{"compound": "tetragonal MgLi₂SiTe₄", "space_group": "No. 121", "system": "+2% [100] uniaxial strain", "method": "DFT (r2SCAN)", "ε(0)": 7.8}
{"compound": "L12 VPt₃", "method": "DFT (r2SCAN)", "lowest zone-center optical phonon frequency (negative if imaginary) [cm-1]": 115.0}
{"compound": "tetragonal LaSc₂Al₃", "space_group": "No. 123", "method": "DFT-PBEsol", "bulk elastic modulus [GPa]": 70}
{"compound": "trigonal Ga₃Al₃N₂Sb₄", "space_group": "No. 156", "method": "hybrid DFT (HSE06)", "calculated energy gap [eV]": 0.00}
{"compound": "tetragonal Ga₂SiS", "space_group": "No. 122", "system": "uniaxial [100] strain of +2%, laterally clamped", "method": "DFT (r2SCAN)", "ε(0)": 14.4}
{"compound": "CaAgGa3", "space_group": "I-4m2", "method": "WC", "calculated energy gap [eV]": 0.00}
{"compound": "cubic MnAu₂Ga", "space_group": "No. 225", "system": "+1.2% [110] uniaxial strain", "method": "hybrid DFT (HSE06)", "remark": "doubtful: the k-mesh, or the interpolation on it, may be too coarse", "E(ε) − E(0) [meV per atom]": -0.903, "uniaxial stress (tension positive) [GPa]": -0.303}
{"compound": "NdScSi", "space_group": "I4/mmm", "method": "DFT-PBEsol", "density ρ [g/cm3]": 5.160, "mean nearest-neighbour distance [Å]": 2.931, "a-axis lattice constant [Å]": 4.216, "mean distance d_avg of the 5 nearest atoms from the Nd site [Å]": 3.120, "measured": "a = 4.289, c = 15.705 Å (single crystal, single-crystal X-ray diffraction)"}
{"compound": "AgAl7", "space_group": "Cmmm", "method": "hybrid DFT (HSE06)", "electronic density of states near the Fermi level (within about 0.2 eV) [states/eV per atom]": 0.290}
{"compound": "trigonal Pd₉InSb₂", "space_group": "No. 164", "system": "lattice fixed to that of Ni₉InSb₂", "method": "DFT (r2SCAN)", "mean nearest-neighbour distance [Å]": 2.601, "mean distance d_avg of the 12 nearest atoms from the Pd site [Å]": 2.607}
{"compound": "cubic Y₆SnGeC₂", "space_group": "No. 225", "method": "r2SCAN+SOC", "mean atomic volume [Å^3/atom]": 22.8}
{"compound": "rhombohedral lithium hydride (LiH)", "space_group": "No. 160", "system": "-4.5% biaxial strain parallel to (0001)", "method": "DFT (LDA)", "mean atomic volume [Å^3/atom]": 7.0, "measured": "unstrained LiH (Fm-3m): volume = 8.16 Å³/atom (diffraction)"}
{"compound": "orthorhombic CaMgLa₂", "space_group": "No. 25", "method": "r2SCAN+SOC", "mean atomic volume [Å^3/atom]": 34.3}
{"compound": "rhombohedral HfAs", "space_group": "No. 160", "method": "DFT-PBEsol", "remark": "doubtful", "ρab (phonon-limited, 300 K) [uOhm cm]": 38.48, "phonon-limited resistivity along the c axis at 300 K [uOhm cm]": 65.51, "electron-phonon interaction constant lambda": 0.122, "electron mean free path λ (300 K) [nm]": 13.94}
{"compound": "Sc4CN", "space_group": "P2/m", "method": "hybrid DFT (HSE06)", "calculated energy gap [eV]": 0.00}
{"compound": "Li2SrCaBi2", "space_group": "P-3m1", "method": "DFT (r2SCAN)", "electron effective mass [mₑ]": 0.38}
{"compound": "GeHfN2O", "space_group": "Cm", "method": "DFT (r2SCAN)", "remark": "without LO-TO splitting", "ω_max(Γ) [cm-1]": 921}
{"compound": "Cd2Hg2SeSTe2", "space_group": "Pm", "method": "PET-OMat-S (machine-learned potential)", "polycrystalline shear modulus in the Voigt-Reuss-Hill approximation [GPa]": 13.44, "Young's modulus E in the Hill approximation [GPa]": 36.20, "maximum phonon frequency at Γ (simulation cell) [cm-1]": 229.2, "ΔH_mix relative to CdHgSeTe (Pm) and CdHgSTe (Pm) [meV per atom]": 4.817, "VRH Poisson's ratio": 0.346, "longitudinal wave velocity of the polycrystalline aggregate [km/s]": 2.999}
{"compound": "monoclinic AlGaSb₂O₈", "space_group": "No. 3", "method": "r2SCAN+D3(BJ)", "remark": "doubtful: it includes the strain energy of another functional's geometry", "ΔH_mix relative to AlSbO₄ (P2/c) and GaSbO₄ (P2/c) [meV per atom]": 3.327}
{"compound": "In3BP2As2", "space_group": "Amm2", "method": "hybrid DFT (HSE06)", "remark": "without LO-TO splitting", "ω_max(Γ) [cm-1]": 561}
{"compound": "orthorhombic Cu₂In", "space_group": "No. 63", "system": "at p = 2 GPa", "method": "DFT (r2SCAN)", "remark": "without LO-TO splitting", "ω_max(Γ) [cm-1]": 220}
{"compound": "Zn4S2SeTe", "space_group": "P-4m2", "method": "Stillinger-Weber (force field)", "mean atomic volume [Å^3/atom]": 23.0}
{"compound": "monoclinic KRbAg₂ZrTe₄", "space_group": "No. 3", "method": "DFT-PBEsol", "transverse sound velocity vt of the polycrystalline aggregate [km/s]": 1.397, "Debye temperature (elastic) [K]": 144.9}
{"compound": "cubic MgYNiCu", "space_group": "No. 216", "system": "lattice fixed to that of MgScNiCu", "method": "PBEsol+DMFT", "largest persistent d-electron local moment in the paramagnet [μB]": 0.062, "largest instantaneous d-shell magnetic moment [μB]": 0.949, "quasiparticle mass renormalisation": 1.102}
{"compound": "TiSnPtTe6", "space_group": "P3m1", "method": "HSE06+D3(BJ)", "lowest zone-center optical phonon frequency (negative if imaginary) [cm-1]": 28.87}
{"compound": "monoclinic Sn₂GeSiO₈", "space_group": "No. 12", "method": "SevenNet-0+D3(BJ) (machine-learned potential)", "polycrystalline shear modulus in the Voigt-Reuss-Hill approximation [GPa]": 109.6, "Young's modulus E in the Hill approximation [GPa]": 283.5, "VRH Poisson's ratio": 0.293, "longitudinal wave velocity of the polycrystalline aggregate [km/s]": 7.819, "transverse sound velocity vt of the polycrystalline aggregate [km/s]": 4.229, "Debye temperature (elastic) [K]": 641.2}
{"compound": "tetragonal MgTaSb", "space_group": "No. 129", "method": "PET-OMAD-S (machine-learned potential)", "lowest zone-center optical phonon frequency (negative if imaginary) [cm-1]": 85.92}
{"compound": "α-PbO2-type GeO2", "space_group": "Pbcn", "system": "+1.5% shear strain between [010] and [100]", "method": "r2SCAN+D3(BJ)-ATM", "E(ε) − E(0) [meV per atom]": 1.152, "shearing stress [GPa]": 2.708}
{"compound": "tetragonal ordered InAs₀.₅Sb₀.₅", "space_group": "No. 122", "method": "DFT (r2SCAN)", "mean atomic volume [Å^3/atom]": 31.7}
{"compound": "rhombohedral BeHg₂ZnTe₄", "space_group": "No. 160", "method": "PET-OMat-S (machine-learned potential)", "ΔEf [eV per atom]": -0.23}
{"compound": "MgIn2HfO6", "space_group": "R3", "method": "hybrid DFT (HSE06)", "ΔEf [eV per atom]": -2.41}
{"compound": "rhombohedral CdSnAsSb", "space_group": "No. 160", "method": "BEEF-vdW", "mean atomic volume [Å^3/atom]": 33.6}